DFT results

Task: estimate the r²SCAN result for Al₄Ga₃ZnSr₂ (P-4m2, tetragonal).
Answer: density of states within about 0.2 eV of the Fermi energy 0.176 states/eV per atom

Q: What does v2-sregTM give for TiTe₂ (P6₃mc, hexagonal) (ε_biax = +4.5% in the (0001) plane)?
A: The density of states within about 0.2 eV of the Fermi energy is 0.535 states/eV per atom.

Task: estimate the GGA-PBEsol result for Cr₃N₂ (R-3m, rhombohedral) (-1.6% uniaxial strain parallel to [1-100]).
Answer: density of states within about 0.2 eV of the Fermi energy 0.728 states/eV per atom, E_strained − E_unstrained 3.498 meV per atom and tension-positive uniaxial stress -8.523 GPa

Task: estimate the MS-PBEl result for SrCuAsF (P4/nmm).
Answer: density of states within about 0.2 eV of the Fermi energy 0.339 states/eV per atom

Q: What does vdW-DF-C09 give for rock-salt InP (Fm-3m, cubic) (ε_biax = -1% in the (110) plane)?
A: The density of states within about 0.2 eV of the Fermi energy is 0.549 states/eV per atom, the average band velocity magnitude at EF is 7.402 10⁵ m/s, the E_strained − E_unstrained is 2.038 meV per atom and the average in-plane stress (σxx + σyy)/2 (tensile > 0) is -1.567 GPa.

Task: estimate the HISS result for Mo₂N (R-3m, rhombohedral) (P = 4 GPa).
Answer: density of states within about 0.2 eV of the Fermi energy 0.386 states/eV per atom and average band velocity magnitude at EF 4.958 10⁵ m/s

Task: estimate the HSE12s result for Mn₂N (P6₃/mmc, hexagonal) (+3.6% biaxial strain parallel to (0001), zero out-of-plane strain).
Answer: density of states within about 0.2 eV of the Fermi energy 0.286 states/eV per atom, E_strained − E_unstrained 34.45 meV per atom and average in-plane stress (σxx + σyy)/2 (tensile > 0) 15.71 GPa

Task: estimate the optB88-vdW result for ZnNiY₂ (Fm-3m, cubic).
Answer: density of states within about 0.2 eV of the Fermi energy 0.606 states/eV per atom and average band velocity magnitude at EF 4.288 10⁵ m/s

Task: estimate the r²SCAN+D3(BJ) result for hexagonal close-packed Mg (-3.6% uniaxial strain parallel to [11-20]).
Answer: density of states within about 0.2 eV of the Fermi energy 0.349 states/eV per atom, average band velocity magnitude at EF 9.467 10⁵ m/s, orientationally averaged unscreened plasma frequency 7.408 eV, ρ × λ (directional average) 10.56 10⁻¹⁶ Ω m² and tension-positive uniaxial stress -2.423 GPa

Task: estimate the LDA result for PtCuSb2 (P-3m1).
Answer: density of states within about 0.2 eV of the Fermi energy 0.350 states/eV per atom and average band velocity magnitude at EF 7.697 10⁵ m/s

Task: estimate the r²SCAN result for Cd₂RhMg₃ (P4/mmm, tetragonal) (cell parameters taken from Mg₃RhAg₂).
Answer: density of states within about 0.2 eV of the Fermi energy 0.292 states/eV per atom

Q: What does r²SCAN give for Sc₂BaKO₆ (P4/mmm, tetragonal)?
A: The density of states within about 0.2 eV of the Fermi energy is 1.320 states/eV per atom.

Task: estimate the HSE result for Ga₃InN₂As₂ (R3m, rhombohedral).
Answer: density of states within about 0.2 eV of the Fermi energy 0.128 states/eV per atom

Task: estimate the GGA-PBEsol result for IrRu (P4/nmm, tetragonal).
Answer: density of states within about 0.2 eV of the Fermi energy 0.870 states/eV per atom, average band velocity magnitude at EF 6.500 10⁵ m/s, orientationally averaged unscreened plasma frequency 9.566 eV, free-carrier plasma energy in the ab plane 9.841 eV, c-axis unscreened plasma energy 8.993 eV and ρ × λ (directional average) 4.183 10⁻¹⁶ Ω m²

Task: estimate the HSE result for AuRbKBr₃Cl (Pm, monoclinic).
Answer: density of states within about 0.2 eV of the Fermi energy 0.396 states/eV per atom

Q: What does r²SCAN give for W₃V₂N₅ (P-6m2, hexagonal)?
A: The density of states within about 0.2 eV of the Fermi energy is 0.431 states/eV per atom.

Q: What does r²SCAN+SOC give for Ga₆LaSi (P4/mmm, tetragonal) (remark: doubtful)?
A: The density of states within about 0.2 eV of the Fermi energy is 0.352 states/eV per atom.

Task: estimate the HSE result for PtTa₅ (Cmmm, orthorhombic).
Answer: density of states within about 0.2 eV of the Fermi energy 0.613 states/eV per atom, G_Hill 63.89 GPa, E_Hill 175.2 GPa, Hill-averaged Poisson ratio 0.371, polycrystalline longitudinal sound velocity 4.215 km s⁻¹ and transverse sound velocity vt of the polycrystalline aggregate 1.910 km s⁻¹

Q: What does WC give for InRhPtMg (F-43m, cubic)?
A: The density of states within about 0.2 eV of the Fermi energy is 0.543 states/eV per atom and the average band velocity magnitude at EF is 4.690 10⁵ m/s.

Task: estimate the r²SCAN result for ThCr2Si2-type Co₂LaP₂ (P = 6 GPa).
Answer: density of states within about 0.2 eV of the Fermi energy 0.565 states/eV per atom, spin polarization ratio near the Fermi energy 23.30 % and maximum local spin moment 0.681 Bohr magnetons
In experiments on Co2LaP2 (tetragonal ThCr2Si2-type, I4/mmm) at ambient pressure, the ordered moment is 0.44 μB (for Co, neutron powder diffraction).

Task: estimate the WC result for BiNiBaO₆ (P312, trigonal).
Answer: density of states within about 0.2 eV of the Fermi energy 0.911 states/eV per atom, spin polarization ratio near the Fermi energy -80.53 % and maximum local spin moment 0.259 Bohr magnetons

Q: What does HSE give for Ga₂PdRh₃ (P-3m1, trigonal)?
A: The density of states within about 0.2 eV of the Fermi energy is 0.481 states/eV per atom.

Q: What does GGA-PBEsol give for VTa₂CN₂ (Cm, monoclinic) (cell parameters taken from Ta₂NbCN₂)?
A: The density of states within about 0.2 eV of the Fermi energy is 0.589 states/eV per atom and the ρ × λ (directional average) is 13.32 10⁻¹⁶ Ω m².

Q: What does AM05 give for Bi₂AgRuO₆ (R3, rhombohedral)?
A: The density of states within about 0.2 eV of the Fermi energy is 0.560 states/eV per atom, the spin polarization ratio near the Fermi energy is -6.32 % and the maximum local spin moment is 0.163 Bohr magnetons.

Task: estimate the HSE12s result for Cu₄SrP₂ (R-3m, rhombohedral).
Answer: density of states within about 0.2 eV of the Fermi energy 0.088 states/eV per atom

Q: What does AM05 give for InAuIrHf (F-43m, cubic)?
A: The density of states within about 0.2 eV of the Fermi energy is 0.543 states/eV per atom and the average band velocity magnitude at EF is 5.385 10⁵ m/s.

Q: What does r²SCAN+SOC give for Mo₂WTaN₄ (P-3m1, trigonal) (P = 6 GPa)?
A: The density of states within about 0.2 eV of the Fermi energy is 0.318 states/eV per atom.

Task: estimate the r²SCAN result for TaGeP (P4/nmm, tetragonal).
Answer: density of states within about 0.2 eV of the Fermi energy 0.213 states/eV per atom

Task: estimate the HSE result for Al₂AuNi (P3m1, trigonal).
Answer: density of states within about 0.2 eV of the Fermi energy 0.307 states/eV per atom, average band velocity magnitude at EF 8.596 10⁵ m/s, G_Hill 32.50 GPa, E_Hill 89.38 GPa, elastic stiffness constant C11 144.8 GPa and elastic stiffness constant C12 97.00 GPa

Task: estimate the r²SCAN result for In₂TiY₂ (Immm, orthorhombic) (remark: doubtful: two programs disagree under PBEsol).
Answer: density of states within about 0.2 eV of the Fermi energy 0.472 states/eV per atom and maximum local spin moment 1.418 Bohr magnetons

Task: estimate the AM05 result for Ga₃CdCa (I-4m2, tetragonal).
Answer: density of states within about 0.2 eV of the Fermi energy 0.209 states/eV per atom

Q: What does TM give for WB₂ (Pmmn, orthorhombic)?
A: The density of states within about 0.2 eV of the Fermi energy is 0.151 states/eV per atom.